First-principles data

formula & space group & system & method & result & observed \\
\hline
ordered Hf$_{0.75}$Zr$_{0.25}$S$_{2}$ & R$\bar{3}$m, rhombohedral & +2.4% [1$\bar{1}$00] uniaxial strain & r2SCAN+D3(BJ) & calculated E$_{g}$^dir 1.237 eV & - \\
lead hafnate & Amm2, orthorhombic & - & HSE & calculated E$_{g}$^dir 3.946 eV & PbHfO3 (perovskite, Pbam): band gap 3.4 eV (optical measurement) \\
BaHfN$_{2}$ & P4/nmm, tetragonal & - & DD-RSH-CAM & calculated E$_{g}$^dir 2.530 eV & smallest direct gap 2.18 eV (298 K, diffuse reflectance) \\
zinc silicon phosphide & Pna2$_{1}$, orthorhombic & - & r2SCANh & calculated E$_{g}$^dir 2.306 eV; optical transition energy (median) 5.431 eV & ZnSiP2 (I-42d): smallest direct gap 2.96 eV (300 K, electroreflectance) \\